Simulation summary

## TiVSi4 [P2/c], +1% uniaxial strain along [100]
LDA results
density of states within about 0.4 eV of the Fermi energy: 0.378 states/eV per atom
elastic strain energy: 0.942 meV atom⁻¹
axial stress under uniaxial loading (tensile positive): 2.441 GPa

## hexagonal ordered Ta0.5Nb0.5WS4 [P-6m2], lattice fixed to that of TaNbW2Se8
LDA results
remark: doubtful
density of states within about 0.4 eV of the Fermi energy: 0.348 states/eV per atom

## rhombohedral ordered Hf0.5Zr0.5Mo2N3 [R3]
PBE results
density of states within about 0.4 eV of the Fermi energy: 0.420 states/eV per atom

## hexagonal Ta2Nb2MoRuN6 [P-6]
PBE results
density of states within about 0.4 eV of the Fermi energy: 0.612 states/eV per atom

## tetragonal Fe9Pt2Pd [P4/mmm]
PBE results
density of states within about 0.4 eV of the Fermi energy: 1.090 states/eV per atom
spin polarization ratio near the Fermi energy: -57.89 %
max. atomic spin moment m_s: 2.714 Bohr magnetons

## orthorhombic BeVMn [Ama2]
AM05 results
density of states within about 0.4 eV of the Fermi energy: 0.831 states/eV per atom

## hexagonal manganese diboride (MnB2) [P6/mmm], ε_biax = -0.8% in the (0001) plane
LDA results
density of states within about 0.4 eV of the Fermi energy: 0.338 states/eV per atom
max. atomic spin moment m_s: 1.950 Bohr magnetons
experiment: unstrained MnB2 (P6/mmm): ordered moment 2.6 μB (powder, for Mn, neutron diffraction)

## orthorhombic InCuO [Aem2], under uniaxial strain of -1.5% in the [100] direction
r2SCAN results
density of states within about 0.4 eV of the Fermi energy: 0.159 states/eV per atom

## monoclinic Ca3ZnCu2O6 [P2/m], lattice fixed to that of Ca3CdCu2O6
PBE+D3(BJ) results
density of states within about 0.4 eV of the Fermi energy: 0.164 states/eV per atom

## rhombohedral ZrTa4W3C8 [R3m]
TPSS results
density of states within about 0.4 eV of the Fermi energy: 0.387 states/eV per atom

## ZrFe4Al8 [I4/mmm], no spin
LDA results
remark: doubtful: the average over energy may be far from the value at the Fermi level itself, and can even change the other way
density of states within about 0.4 eV of the Fermi energy: 0.958 states/eV per atom

## orthorhombic CaLaAuSi3 [Amm2], ε_biax = -2.25% in the (001) plane, all other strains zero
LDA results
remark: doubtful
density of states within about 0.4 eV of the Fermi energy: 0.440 states/eV per atom
elastic strain energy: 13.25 meV atom⁻¹

## monoclinic Nb3W3C5 [Cm], ε_biax = -0.8% in the (001) plane
PBE results
density of states within about 0.4 eV of the Fermi energy: 0.428 states/eV per atom
elastic strain energy: 2.394 meV atom⁻¹
mean in-plane stress σ_∥ (positive = tensile): -3.500 GPa

## trigonal Ga6N3P2As [P3m1], ε_biax = +2.4% in the (0001) plane, all other strains zero
r2SCAN results
density of states within about 0.4 eV of the Fermi energy: 0.055 states/eV per atom
elastic strain energy: 13.79 meV atom⁻¹
mean in-plane stress σ_∥ (positive = tensile): 5.491 GPa

## orthorhombic La3FeAl2O9 [Cmmm], ε_biax = +4.5% in the (001) plane, all other strains zero
LDA results
density of states within about 0.4 eV of the Fermi energy: 0.157 states/eV per atom
spin polarization ratio near the Fermi energy: -68.16 %
max. atomic spin moment m_s: 3.547 Bohr magnetons

## monoclinic ZrTi6N7 [C2/m], ε_biax = -0.75% in the (001) plane
PBEsol results
density of states within about 0.4 eV of the Fermi energy: 0.398 states/eV per atom
elastic strain energy: 2.277 meV atom⁻¹
mean in-plane stress σ_∥ (positive = tensile): -4.795 GPa

## MgCuAl4O8 [F-43m], +2% uniaxial strain along [001], other dimensions held
PBEsol results
remark: doubtful
density of states within about 0.4 eV of the Fermi energy: 0.239 states/eV per atom
spin polarization ratio near the Fermi energy: -76.70 %

## tetragonal MgRuSn4 [I4/mcm]
r2SCAN results
remark: doubtful
density of states within about 0.4 eV of the Fermi energy: 0.207 states/eV per atom

## VTaNbC3 [C2/m], C2/m order with 56% unlike pairs
r²SCAN+rVV10 results
density of states within about 0.4 eV of the Fermi energy: 0.419 states/eV per atom

## orthorhombic zinc monoantimonide (ZnSb) [Pbca], lattice fixed to that of CdSb
PBEsol results
density of states within about 0.4 eV of the Fermi energy: 0.102 states/eV per atom

## Ag5In3Sn4 [Pmm2]
PBE results
density of states within about 0.4 eV of the Fermi energy: 0.389 states/eV per atom

## monoclinic VNbSe4 [P2_1/c], spin-polarized, FM
PBEsol results
density of states within about 0.4 eV of the Fermi energy: 0.616 states/eV per atom
spin polarization ratio near the Fermi energy: 23.78 %
max. atomic spin moment m_s: 1.208 Bohr magnetons

## hexagonal LaMn2Li3 [P6/mmm], under uniaxial strain of +1.2% in the [1-100] direction
PBEsol results
density of states within about 0.4 eV of the Fermi energy: 0.802 states/eV per atom
max. atomic spin moment m_s: 3.361 Bohr magnetons
elastic strain energy: 0.429 meV atom⁻¹
axial stress under uniaxial loading (tensile positive): 0.533 GPa

## Ga3B3N5P [P3m1]
rev-vdW-DF2 results
density of states within about 0.4 eV of the Fermi energy: 0.129 states/eV per atom

## trigonal HfZrNbN3 [P-3m1], 33% unlike-species pairs, P-3m1 ordering
optB86b-vdW results
density of states within about 0.4 eV of the Fermi energy: 0.356 states/eV per atom

## hexagonal ordered Hf0.5Zr0.5N [P-6m2], ε_biax = +1.5% in the (0001) plane
r2SCAN results
density of states within about 0.4 eV of the Fermi energy: 0.233 states/eV per atom

## monoclinic HfMoO4 [P2_1]
PBE results
density of states within about 0.4 eV of the Fermi energy: 0.418 states/eV per atom

## trigonal Au4Pd5Sn3 [P3m1]
PBEsol results
density of states within about 0.4 eV of the Fermi energy: 0.404 states/eV per atom

## hexagonal Ti2TaAlC2 [P6_3/mmc], ε_biax = -3.6% in the (0001) plane, all other strains zero
LDA results
density of states within about 0.4 eV of the Fermi energy: 0.342 states/eV per atom

## monoclinic HfMo2N3 [C2/m], under uniaxial strain of -1.6% in the [010] direction
r2SCAN results
density of states within about 0.4 eV of the Fermi energy: 0.345 states/eV per atom
elastic strain energy: 3.673 meV atom⁻¹
axial stress under uniaxial loading (tensile positive): -6.668 GPa

## rhombohedral Sc2Fe17C3 [R-3m]
PBE results
density of states within about 0.4 eV of the Fermi energy: 0.884 states/eV per atom
spin polarization ratio near the Fermi energy: -8.97 %
max. atomic spin moment m_s: 2.557 Bohr magnetons

## orthorhombic Ca2OsO4 [Cmce]
optB88-vdW results
density of states within about 0.4 eV of the Fermi energy: 0.444 states/eV per atom
spin polarization ratio near the Fermi energy: -10.83 %
max. atomic spin moment m_s: 0.621 Bohr magnetons